First-principles data

## rhombohedral BiFeO3
LDA results
largest atomic spin magnetic moment: 3.867 Bohr magnetons
experimental value: ordered moment 4.11 μB (rhombohedrally distorted perovskite, single crystal, for Fe)

## Cr3CoS4Br4, 2D sheet
r2SCAN results
largest atomic spin magnetic moment: 3.041 Bohr magnetons

## spinel CdCr2Se4
PBEsol+U results
largest atomic spin magnetic moment: 3.402 Bohr magnetons

## CuZnO2, thin film exposing the (110) face, film thickness ca. 8 Å, Miller indices {110} in the underlying tetragonal lattice, Pb substitution at the outermost Cu positions
optB88-vdW results
remark: doubtful: the run may have ended in a false, metastable or unconverged electronic or spin state
largest atomic spin magnetic moment: 0.001 Bohr magnetons

## C40 CrSi2 (P6222), (0001) surface, 4.2 Å film
LAK results
largest atomic spin magnetic moment: 2.174 Bohr magnetons

## NaCrSe2(11-20) surface (R-3m, No. 166), 7.4 Å thick
PBEsol results
largest atomic spin magnetic moment: 2.851 Bohr magnetons

## Ni2HfTiO6 (R3), Cr substituting for Ni (site 1 of 2), 1 in 8
PBEsol results
remark: doubtful
largest atomic spin magnetic moment: 2.746 Bohr magnetons

## GeSiN2O (Cm), neutral Ge vacancy, under -2.25% of biaxial strain in the (100) plane (on the ordered crystal's own axes), 30-atom cell
PBEsol results
remark: doubtful
largest atomic spin magnetic moment: 0.600 Bohr magnetons

## spinel CdCr2O4 (Fd-3m, No. 227)
SCAN results
largest atomic spin magnetic moment: 2.886 Bohr magnetons

## Ca2Ti2MnO8 (C2/m, No. 12)
PBE results
largest atomic spin magnetic moment: 2.819 Bohr magnetons

## GeCr2SiSe6, sheet
HSE06 results
largest atomic spin magnetic moment: 3.266 Bohr magnetons

## W2NiAl5 (P4/mmm, No. 123), neutral Va(Al) (next to 6 Al, 2 Ni and 4 W), cell size N_atoms = 32
PBEsol results
largest atomic spin magnetic moment: 0.001 Bohr magnetons

## Mg3FeF8 (Cmmm, No. 65)
PBEsol results
largest atomic spin magnetic moment: 3.651 Bohr magnetons

## VCr2O6 (P42/mnm)
r2SCAN results
largest atomic spin magnetic moment: 2.402 Bohr magnetons

## SiO2 (C2, No. 5), N(O) (site 4 of 5), site fraction 1/16
PBE results
remark: doubtful
largest atomic spin magnetic moment: 0.283 Bohr magnetons

## TiMoN2 (P3m1, No. 156), O(N) (site 2 of 4), x_O = 25%
PBE results
largest atomic spin magnetic moment: 0.000 Bohr magnetons

## PbCdSSe (P3m1, No. 156), Bi(Cd), site fraction 1/9
r2SCANh results
largest atomic spin magnetic moment: 0.203 Bohr magnetons

## Na2Cu2TeO6 (C2/m, No. 12)
PBE results
largest atomic spin magnetic moment: 0.556 Bohr magnetons

## Li2MnSiO4 (Fmm2, No. 42)
PBE+U results
largest atomic spin magnetic moment: 4.657 Bohr magnetons

## Na2ReBr6, 2D sheet
PBE results
largest atomic spin magnetic moment: 2.337 Bohr magnetons

## CrSBr (Pmmn, No. 59)
LDA results
largest atomic spin magnetic moment: 3.206 Bohr magnetons
experimental value: ordered moment 3.09 μB (for Cr, at 1.8 K, by neutron diffraction, on a powder)

## CrVO4-type PVO4 (Cmcm)
HSEsol results
remark: not the ground state
largest atomic spin magnetic moment: 1.882 Bohr magnetons
experimental value: ordered moment 0.8 μB (for V, 2 K, neutron powder diffraction)

## NaCrS2(11-20) surface (P-3m1, No. 164), 3.5 Å thick
PBEsol results
largest atomic spin magnetic moment: 2.644 Bohr magnetons

## ilmenite NiTiO3(0001) surface (R-3, No. 148), 4.6 Å thick
PBE results
largest atomic spin magnetic moment: 1.534 Bohr magnetons

## HfTiVN3 (Imm2), (010) surface, 8.7 Å film
PBE results
remark: doubtful
largest atomic spin magnetic moment: 0.725 Bohr magnetons

## TiOHCl (Pmm2)
HSE06 results
largest atomic spin magnetic moment: 1.644 Bohr magnetons

## MnBiSbTe4 (R3m, No. 160), 2D sheet, thickness 1 layer
r2SCAN results
largest atomic spin magnetic moment: 4.319 Bohr magnetons

## RbFeCl3 (P6_3/mmc, No. 194)
r2SCAN results
largest atomic spin magnetic moment: 3.544 Bohr magnetons
experimental value: ordered moment 2 μB (for Fe, 1.6 K, neutron powder diffraction)

## CrBr2 (C2/m, No. 12), 2D sheet, 4-layer
HSE06 results
remark: not the ground state
largest atomic spin magnetic moment: 3.798 Bohr magnetons

## LiMnPO4(100) surface (I-4, No. 82), 9.7 Å thick
PBEsol results
largest atomic spin magnetic moment: 3.839 Bohr magnetons

## TaVO5 (Pnma, No. 62), Zr(Ta), site fraction 1/4
PBEsol results
largest atomic spin magnetic moment: 0.189 Bohr magnetons

## Heusler FeCo2Ge (Fm-3m, No. 225)
PBEsol results
largest atomic spin magnetic moment: 2.762 Bohr magnetons